First-principles data

DFT-PBEsol gives SnGeSeTe [R3m, no. 160] ((0001)-plane biaxial strain: +3%) a total energy per atom referenced to zero strain of 11.96 meV atom⁻¹ and a ⟨σ_∥⟩ (tension positive) of 2.414 GPa. DFT-PBEsol gives alpha-germanium telluride (uniaxial strain ε = +1.5% along [11-20]) a V/N of 26 Å3/atom. In experiments on unstrained GeTe (Fm-3m), the volume is 27.27 Å³/atom (diffraction). PBE+D3(BJ) gives trigonal Se [P3221] (+2.4% biaxial strain in the (0001) plane, other dimensions held) (remark: doubtful) a mean electronic dielectric constant ε_∞ of 17.61 and a polarization-averaged long-wavelength refractive index of 4.197. When unstrained Se (P3121) is measured, the refractive index is 2.79 (single crystal, at 1060 nm, in the basal plane, 293 K). When unstrained Se (gray (trigonal), P3121) is measured, the electronic permittivity is 11.6 (along c, high frequency). MACE-MPA-0+D3(BJ) (machine-learned potential) predicts that cesium silver indium chloride double perovskite [Fm-3m, no. 225] (uniaxial strain ε = +2% along [111]) has a total energy per atom referenced to zero strain of 1.003 meV atom⁻¹ and a tension-positive uniaxial stress of 0.552 GPa. DFT (LDA) predicts that CoZnO2 [R-3m, no. 166] (initial structure: C2/m) has a density of states within about 0.2 eV of the Fermi energy of 0.663 states/eV per atom, an average Fermi velocity of 1.419 10⁵ m/s, a spin polarisation of the electronic states near the Fermi level of -96.96 % and a largest on-site spin moment of 2.514 μB. PBE+D3(BJ) gives WO3 [Cmcm] a V/N of 16 Å3/atom. When WO3 (P21/c) is measured, the volume is 13.22 Å³/atom (diffraction). HSEsol gives ZnSn3O4 [I4mm, no. 107] a calculated E_gap of 1.9 eV. DFT-PBE gives SiSn [Cm, no. 8] a density of states within about 0.2 eV of the Fermi energy of 0.039 states/eV per atom. DFT-PBE predicts that cadmium zirconate [R3c, no. 161] has an electron effective mass of 0.41 m_e. B3LYP predicts that Sc2BiFeO6 [Cm, no. 8] has a largest on-site spin moment of 4.035 μB. DFT-PBE predicts that Ga2AlN3 [P3m1] (+1.5% uniaxial strain along [11-20]) has a hole effective mass (harmonic mean over directions) of 0.497 m_e. DFT-PBE predicts that TiWRu2 [P4/mmm, no. 123] has a density of states within about 0.2 eV of the Fermi energy of 0.684 states/eV per atom and an average Fermi velocity of 4.761 10⁵ m/s. SevenNet-0 (machine-learned potential) gives Fe2CoPd [P-6m2, no. 187] a V/N of 13 Å3/atom. PET-OMAD-S (machine-learned potential) gives GeTiO3 [P4mm, no. 99] a V/N of 13 Å3/atom. DFT-r2SCAN predicts that InSn3 [Fm-3m, no. 225] (uniaxial strain ε = +0.8% along [111]) has a density of states within about 0.2 eV of the Fermi energy of 0.573 states/eV per atom, a total energy per atom referenced to zero strain of 0.198 meV atom⁻¹ and a tension-positive uniaxial stress of -0.052 GPa. DFT-PBEsol gives TiSiC2 [P3m1] (-0.8% biaxial strain in the (0001) plane) a (0001) out-of-plane strain of 0.675 %. PBE0@PBE predicts that Cd2BeS2Se [P3m1] has a calculated E_gap of 2.6 eV. DFT-PBEsol gives Ta3Si3C5 [Cm, no. 8] ((001)-plane biaxial strain: +1%) an a-axis lattice constant of 4.581 Å, a unit cell dimension b of 10.12 Å, a lattice parameter c of 5.483 Å, a mass density of 9.746 g/cm³, a mean NN distance of 1.934 Å and a shortest Si–X distance (X in the first shell) of 1.813 Å. revPBE gives Li2CdPb [F-43m, no. 216] a density of states within about 0.2 eV of the Fermi energy of 0.199 states/eV per atom. mBJ predicts that InAl4N5 [R-3m] (remark: doubtful) has a hole effective mass (harmonic mean over directions) of 0.929 m_e. DFT-r2SCAN predicts that WHfS2Se2 [P3m1, no. 156] (remark: doubtful: it includes the strain energy of another functional's geometry) has a formation energy per atom of -1.0 eV/atom. DFT-r2SCAN gives Ca3Hg2 [P4/mbm, no. 127] ((110)-plane biaxial strain: +0.75%) a calculated E_gap of 0.0 eV. DFT-r2SCAN predicts that Ca5ZnO6 [P-6m2, no. 187] ((0001)-plane biaxial strain: -1.5%) has a V/N of 15 Å3/atom. WC predicts that Mg3SiTe [Pmmm, no. 47] (remark: doubtful: it includes the strain energy of another functional's geometry) has a formation energy per atom of -0.2 eV/atom.